Computed values

When monoclinic Hf4Nb2C3N3 (space group P2/m) is calculated with DFT-r2SCAN, the a is 5.574 angstrom, the unit cell dimension b is 3.214 angstrom and the c is 7.828 angstrom.

When Ba3SiI2 (Fddd) is measured, a = 10.057, b = 14.064, c = 29.526 Å (diffraction, on the paper's own axes). When orthorhombic Ba3SiI2 (space group Fddd) is calculated with DFT-r2SCAN, the a is 10.15 angstrom, the unit cell dimension b is 14.18 angstrom and the c is 29.76 angstrom.

We ran DFT-r2SCAN on the Ge_Sn defect in rhombohedral CaPd4In2Sn (space group R-3m) (doped with 14.3% germanium) and found that its a is 4.698 angstrom, its c is 23.10 angstrom, its average distance from the impurity site to the 8 nearest atoms is 2.636 angstrom and its per-atom volume change ΔV/V0 is -0.278 %.

We ran DFT-r2SCAN on rhombohedral Rh2Cu2Zn3 (space group R-3m) and found that its a is 4.149 angstrom and its c is 18.15 angstrom.